First-principles data

| crystal | space group | system | observed | functional | remark | result |
|---|---|---|---|---|---|---|
| alpha-tantalum oxyphosphate | - | - | - | DFT (r2SCAN) | - | electronic permittivity 3.72; lowest optical vibration 47 cm⁻¹; highest vibration at Γ, with the longitudinal shift 1238 cm⁻¹; largest principal refractive index 1.96; largest principal Born charge of Ta 7.24 e |
| RbRh2P2 | I4/mmm | - | - | DFT (r2SCAN) | - | phonon-limited resistivity at 300 K along the best direction 13.86 μΩ cm; ratio of the highest to the lowest resistivity by direction 20.67; phonon-limited resistivity at 77 K by Ziman's formula in r2SCAN 2.43 μΩ cm; rise of the phonon-limited resistivity with temperature at 300 K in r2SCAN 0.391 % per K; Drude lifetime of the electrons at 300 K in r2SCAN 20.4 fs; plasma energy in r2SCAN 3.44 eV |
| tetragonal Co4 Pa3 Sn4 Th1 | I-42m, tetragonal | - | - | DFT (r2SCAN) | - | resistivity at 300 K of a square wire 8 nm wide in r2SCAN 212.4 μΩ cm |
| orthorhombic Cs2 Hg1 S2 | Pbam, orthorhombic | - | - | r²SCAN+rVV10 | - | change of the mean refractive index with pressure 42.87 10⁻³ per GPa; largest stress-optic coefficient 26.78 per TPa; largest acousto-optic figure of merit for longitudinal sound 83.35 10⁻¹⁵ s³/kg; largest Brillouin figure n⁷p²/ρv 931 10⁻⁹ m² s/kg |
| WPdP8 | P2/c | - | - | DFT (r2SCAN) | - | energy of formation -0.20 eV/atom |
| zincblende magnesium telluride | - | - | band gap = 3.6 eV | hybrid DFT (HSE06) | - | calculated least direct gap 3.33 eV |
| monoclinic C1 Ca1 Cl1 | C2/m, monoclinic | - | - | DFT (r2SCAN) | - | energy of formation -1.43 eV/atom |
| Zr2ReIn | P4/mmm | - | - | DFT-PBEsol | - | rise of the phonon-limited resistivity with temperature at 300 K 0.36 % per K |
| tetragonal Ba1 Li1 P1 | P4/nmm, tetragonal | gap: G0W0, wavelength: 589, thickness: 100 | - | r²SCAN+rVV10 with independent particles and G0W0's gap, where absorption reaches 1 per μm | - | photon energy at which absorption reaches 1 per μm 0.99 eV |
| rhombohedral Ca3 S4 Sn1 | R3m, rhombohedral | - | - | r²SCAN+rVV10 | - | net moment 0.00 μB/atom |
| orthorhombic Sn1 Sr2 Te3 | Imm2, orthorhombic | gap: HSE06, wavelength: 589, thickness: 500 | - | r²SCAN with independent particles and HSE06's gap | - | spread of the onset of absorption between polarisations 0.96 eV; absorption coefficient at 589 nm 22.85 per μm; limiting solar efficiency of a film 500 nm thick 32.7 %; electronic permittivity by independent particles 9.40 |
| monoclinic Na2 O9 Th1 Ti3 | P2_1/c, monoclinic | - | - | DFT (r2SCAN) | - | density 5.56 g/cm³; energy above competing phases 17 meV/atom; cohesive energy 6.43 eV/atom |
| orthorhombic ordered InI0.5Br0.5 | Amm2, orthorhombic | - | - | r²SCAN+rVV10 | - | density-of-states mass of the electrons 0.42 mₑ; electron mass in the lightest direction 0.16 mₑ; electron mass in the heaviest direction 0.49 mₑ; electrons' distance to the next band at their edge 1.29 eV; density-of-states mass of the holes 0.61 mₑ; hole mass in the lightest direction 0.13 mₑ |
| Rb2Zn2O3 | Pbam | gap: HSE06, wavelength: 589, thickness: 500 | - | an independent-particle absorption spectrum (r²SCAN, shifted to HSE06's gap) | - | calculated height of the onset of absorption above the band gap 0.04 eV; refractive index at 589 nm 1.85; birefringence at 589 nm 0.186 |
| cubic InBF4 (indium(I) tetrafluoroborate) | F-43m, cubic | - | - | HSE06, of the electrons alone, at long wavelengths | - | birefringence 0.000; refractive index 1.470 |
| antifluorite sodium oxide | - | - | - | DFT (r2SCAN) | - | net moment 0.00 μB/atom |
| LiTlMg2Te3 | P3m1 | - | - | G0W0 with the Wannier-Mott model (from r²SCAN) | with the Wannier-Mott model standing in for that equation, estimated for the indirect exciton, with the direct one at 3.25 eV | calculated optical gap by G0W0 and the Bethe-Salpeter equation 2.75 eV |
| orthorhombic RhTe2 (rhodium ditelluride) | Pnnm, orthorhombic | - | - | PBEsol, quasi-harmonic to first order | - | mean linear thermal expansion at 300 K by PBEsol 7.0 10⁻⁶/K; mean linear thermal expansion from 300 to 1000 K by PBEsol 7.3 10⁻⁶/K; mean Grüneisen parameter at 300 K by PBEsol 1.29 |
| hexagonal C1 F1 K1 Mg1 O3 | P-6, hexagonal | - | - | r²SCAN, of the electrons alone, at long wavelengths | - | refractive index 1.495; birefringence 0.117 |
| tetragonal Ca1 Na2 Sn1 Te4 | I-42m, tetragonal | - | - | r²SCAN+rVV10 | - | net moment 0.00 μB/atom |
| YCI | C2/m | - | band gap = 0 eV (a metal, no gap) | hybrid DFT (HSE06) | - | calculated band gap 0.00 eV |
| C15 ThOs2 | - | - | - | PBEsol with the coupling to phonons | - | Sommerfeld coefficient γ 12.48 mJ/(mol K²) |
| triclinic Cl1 F2 H2 Hg4 | P-1, triclinic | - | - | r²SCAN+rVV10 | - | density 8.32 g/cm³; cohesive energy 2.03 eV/atom; states at Fermi level 0.08 per eV per atom |
| langasite-type BNGS | - | - | - | PBEsol, for one domain at 0 K | - | size of the longitudinal piezoelectric coefficient d along c 0.0 pC/N |
| C14 VBe2 | - | - | - | DFT (r2SCAN) | - | volume 9.7 Å³/atom |
| tetragonal Ag1 Al1 Hg2 S4 | I-42m, tetragonal | - | - | DFT (LDA) | - | depth of absorption at 30.4 nm by TDDFT 24.9 nm; depth of absorption at 58.4 nm by TDDFT 16.5 nm; reflectance at 30.4 nm by TDDFT 0.37 %; reflectance at 58.4 nm by TDDFT 4.2 %; depth of absorption at 30.4 nm over that at 58.4 nm 1.5 |
| rhombohedral C1 N1 Nb1 Ti1 | R3m, rhombohedral | - | - | isotropic Eliashberg theory in PBEsol | - | superconducting temperature by isotropic Eliashberg theory 5.5 K |
| monoclinic Co2 Pa1 U1 | C2, monoclinic | - | - | DFT (r2SCAN) | - | volume 16.0 Å³/atom |
| orthorhombic B2 Lu1 Ru1 | Pnma, orthorhombic | - | - | DFT (r2SCAN) | - | spin polarisation of the current, negative for the minority spin 0.0 %; lowest plasma frequency of any direction 2.00 eV; highest plasma frequency of any direction 2.21 eV; resistivity times mean free path 22.3 10⁻¹⁶ Ω m²; resistivity times mean free path, along the best axis 20.2 10⁻¹⁶ Ω m²; resistivity times mean free path, along the worst axis 24.0 10⁻¹⁶ Ω m² |
| orthorhombic PbS (lead sulfide) | Cmcm, orthorhombic | - | PbS (Fm-3m): highest zone-centre phonon = 65 cm⁻¹ (at 300 K) | r²SCAN+rVV10 | without LO-TO splitting | top optical phonon 218 cm-1 |
| triclinic Al3 B1 S6 | P1, triclinic | - | - | DFT (LDA) | - | depth of absorption at 30.4 nm by TDDFT 285.6 nm; depth of absorption at 58.4 nm by TDDFT 19.9 nm; reflectance at 30.4 nm by TDDFT 0.26 %; reflectance at 58.4 nm by TDDFT 10.3 %; depth of absorption at 30.4 nm over that at 58.4 nm 14.4 |
| tetragonal PbBrCl (lead bromochloride) | P4/nmm, tetragonal | - | - | r²SCAN+rVV10 | - | energy of formation -1.24 eV/atom |